Task: estimate the r2SCAN meta-GGA result for P2Se2O9 (space group Cc) (remark: without LO-TO splitting).
Answer: maximum zone-center phonon frequency (no LO-TO splitting) 1150 cm^-1

Q: What does r2SCAN meta-GGA give for 4H-zinc monosulfide (space group P6_3mc) (remark: without LO-TO splitting)?
A: The maximum zone-center phonon frequency (no LO-TO splitting) is 340 cm^-1.
Measurements on ZnS (F-43m) find a highest zone-centre phonon of 277 cm⁻¹ (Raman scattering at room temperature).